{"compound": "hexagonal Ca2NI", "space_group": "P63/mmc", "system": "+1% equibiaxial strain in (10-10)", "method": "B3LYP", "calculated direct band gap [eV]": 3.897}
{"compound": "YInO3", "space_group": "Pnma", "system": "-1.5% biaxial strain in the (001) plane", "method": "DSH+SOC", "calculated direct band gap [eV]": 5.538}
{"compound": "tetragonal Ba2Sr2P2O", "space_group": "I4/mmm", "method": "PBE0", "calculated direct band gap [eV]": 1.917}
{"compound": "monoclinic Rb2ZrCl2I4", "space_group": "C2/m", "system": "+1% equibiaxial strain in (001)", "method": "hybrid DFT (HSE06)", "calculated direct band gap [eV]": 3.015, "strain energy [meV atom⁻¹]": 0.486, "average in-plane normal stress (+ tensile, − compressive) [GPa]": 0.180}
{"compound": "hexagonal SnCdSe2", "space_group": "P63mc", "system": "using the SnZnSe2 cell parameters", "method": "rVV10", "calculated direct band gap [eV]": 1.116}
{"compound": "trigonal Ag2TeF6", "space_group": "P-31m", "method": "hybrid DFT (HSE06)", "calculated direct band gap [eV]": 3.978}
{"compound": "rhombohedral YAl3O6", "space_group": "R3", "method": "hybrid DFT (HSE06)", "calculated direct band gap [eV]": 6.929}
{"compound": "trigonal BaV2PdO8", "space_group": "P-3", "system": "-2% equibiaxial strain in (11-20)", "method": "hybrid DFT (HSE06)", "calculated direct band gap [eV]": 3.426}
{"compound": "rhombohedral Ba3Lu4O9", "space_group": "R3", "system": "+1.2% equibiaxial strain in (10-10)", "experimental value": "unstrained Ba3Lu4O9 (R3): band gap = 5.64 eV (powder, diffuse reflectance)", "method": "hybrid DFT (HSE06)", "calculated direct band gap [eV]": 4.939}
{"compound": "orthorhombic AuNCO", "space_group": "Cmcm", "system": "using the AgNCO cell parameters", "method": "HSE06+D3(BJ)", "calculated direct band gap [eV]": 2.113}
{"compound": "WN2", "space_group": "Fd-3m", "method": "MS2", "calculated direct band gap [eV]": 0.853}
{"compound": "rhombohedral ordered In0.25Al0.75P0.75Sb0.25", "space_group": "R3m", "method": "HISS", "calculated direct band gap [eV]": 1.756, "hole effective mass (harmonic mean over directions) [m0]": 0.278}
{"compound": "hexagonal MoTe2", "space_group": "P-6m2", "system": "+2% equibiaxial strain in (0001)", "experimental value": "unstrained MoTe2 (P63/mmc): smallest direct gap = 1.06 eV (spectroscopic ellipsometry)", "method": "hybrid DFT (HSE06)", "calculated direct band gap [eV]": 1.369}
{"compound": "Rb2Mg2PBi", "space_group": "P4mm", "method": "DFT-PBEsol", "calculated direct band gap [eV]": 0.656}
{"compound": "tetragonal BSb", "space_group": "P42/mnm", "method": "evGW0@r2SCAN", "calculated direct band gap [eV]": 1.310}
{"compound": "rhombohedral InAlSe3", "space_group": "R32", "system": "using the InAlS3 cell parameters", "method": "TASK", "calculated direct band gap [eV]": 2.317}
{"compound": "tetragonal LaScCu2O2Te2", "space_group": "P4mm", "method": "PBEsol+SOC", "calculated direct band gap [eV]": 0.821}
{"compound": "tetragonal LiSr2CuO4", "space_group": "P4/mmm", "method": "hybrid DFT (HSE06)", "calculated direct band gap [eV]": 2.542, "hole effective mass (harmonic mean over directions) [m0]": 1.004, "Voigt–Reuss–Hill shear modulus [GPa]": 53.80, "aggregate Young's modulus Y (VRH) [GPa]": 137.0, "elastic stiffness c11 [GPa]": 256.5, "elastic stiffness c12 [GPa]": 29.96}
{"compound": "rhombohedral ZnIn2TiO6", "space_group": "R3", "system": "under uniaxial strain of -4.5% in the [0001] direction, other dimensions fixed", "method": "hybrid DFT (HSE06)", "calculated direct band gap [eV]": 4.324}
{"compound": "rhombohedral NaLiSe", "space_group": "R-3m", "method": "SCAN0", "calculated direct band gap [eV]": 4.729}
{"compound": "K2BaO2", "space_group": "P-3m1", "method": "B3PW91", "calculated direct band gap [eV]": 4.110}
{"compound": "orthorhombic GeSi5C6", "space_group": "C222", "method": "RS-DDH", "calculated direct band gap [eV]": 2.358}
{"compound": "cubic CaSiO3 perovskite", "space_group": "Pm-3m", "system": "+3% biaxial strain in the (110) plane", "method": "DFT-PBEsol", "calculated direct band gap [eV]": 4.033}
{"compound": "monoclinic SrGa4O7", "space_group": "C2/c", "method": "hybrid DFT (HSE06)", "calculated direct band gap [eV]": 4.365}
{"compound": "half-Heusler TiCoSb", "system": "under uniaxial strain of -3% in the [110] direction, other dimensions fixed", "method": "sX-LDA", "calculated direct band gap [eV]": 1.877}
{"compound": "rhombohedral ThOsH6", "space_group": "R-3m", "system": "under biaxial strain of +3% in the (10-10) plane, other dimensions fixed", "method": "MS-B86bl", "calculated direct band gap [eV]": 2.606}
{"compound": "sanmartinite (ZnWO4)", "system": "[010] axis strained uniaxially by -2%", "method": "DFT (LDA)", "calculated direct band gap [eV]": 2.729}
{"compound": "rhombohedral GaAl3BAs5", "space_group": "R3m", "system": "-1.5% equibiaxial strain in (0001)", "method": "RS-DDH", "calculated direct band gap [eV]": 0.874}
{"compound": "tetragonal CdGa2Se4", "space_group": "P-42m", "experimental value": "CdGa2Se4 (I-4): smallest direct gap = 2.5 eV (direct, photoconductivity)", "method": "hybrid DFT (HSE06)", "calculated direct band gap [eV]": 1.963}
{"compound": "pucherite (BiVO4)", "method": "r2SCAN+D3(BJ)", "calculated direct band gap [eV]": 2.803}
{"compound": "tetragonal AuCd2AlSe4", "space_group": "I-42m", "system": "using the AgCd2AlSe4 cell parameters", "method": "hybrid DFT (HSE06)", "calculated direct band gap [eV]": 1.163}
{"compound": "tetragonal MgAg2SnS4", "space_group": "P-42m", "method": "DD-r2SCANH", "calculated direct band gap [eV]": 1.737}